- orthorhombic CsCuS (Cmcm): PET-OMat-S (machine-learned potential) average volume per atom 34.5 Å3/atom
- orthorhombic Sc8BiSbSe6 (Cmmm): DFT-r2SCAN average volume per atom 22.1 Å3/atom
- rhombohedral Cu2NbVO6 (R3): PET-OMat-S+D3(BJ) (machine-learned potential) average volume per atom 10.7 Å3/atom
- monoclinic Na2HgF4 (C2/m): DFT-PBEsol average volume per atom 15.0 Å3/atom
- monoclinic VSnS4 (P2_1/c): DFT-PBEsol average volume per atom 18.7 Å3/atom
- tetragonal Ti3W2Zn (P4/mmm): PET-OMat-S (machine-learned potential) average volume per atom 16.0 Å3/atom
- Fe4Ni (R-3m): MACE-MPA-0 (machine-learned potential) average volume per atom 11.8 Å3/atom
- orthorhombic Pt3Ni (Pmmm): DFT-PBEsol average volume per atom 14.0 Å3/atom
- orthorhombic CaSnZn2O4 (Pmm2): DFT-PBEsol average volume per atom 15.9 Å3/atom
- Zr3ZnN (Cmcm): DFT-PBEsol average volume per atom 16.6 Å3/atom
- tetragonal Zr2Ge (I4/mcm): DFT-PBEsol average volume per atom 19.4 Å3/atom
- La2YScO6 (P21/c): DFT-r2SCAN average volume per atom 14.3 Å3/atom
- rhombohedral GaTe (R-3m): r²SCAN+D3(BJ) average volume per atom 30.4 Å3/atom [lab value: GaTe (C2/m): volume 29.94 Å³/atom (diffraction)]
- triclinic Cu2In2TeSeS2 (P1): DFT-r2SCAN average volume per atom 24.2 Å3/atom
- monoclinic Li2In4Bi2Se3S (C2): DFT-r2SCAN average volume per atom 29.4 Å3/atom
- trigonal Fe7GaAl4 (P-3m1): DFT-PBEsol average volume per atom 11.9 Å3/atom
- orthorhombic Mn5Co6Si (Immm): MACE-MPA-0 (machine-learned potential) average volume per atom 11.6 Å3/atom
- rhombohedral SiO2 (R32): DFT-r2SCAN average volume per atom 16.0 Å3/atom [lab value: SiO2 (P3121): volume 12.58 Å³/atom (diffraction)]
- Mg6BiSbN (F-43m): DFT-PBEsol average volume per atom 19.8 Å3/atom
- cubic DyHg (Pm-3m): MACE-MPA-0 (machine-learned potential) average volume per atom 25.8 Å3/atom [lab value: volume 24.84 Å³/atom (diffraction)]
- Sn2GeSiO8 (Imm2): DFT-PBEsol average volume per atom 10.4 Å3/atom
- monoclinic Ni6CuAgSnPb11 (Pm): DFT-r2SCAN average volume per atom 21.9 Å3/atom
- monoclinic YIn5O9 (Cm): SevenNet-l3i5 (machine-learned potential) average volume per atom 13.0 Å3/atom
- monoclinic La3GaO (C2/m): DFT-PBEsol average volume per atom 27.4 Å3/atom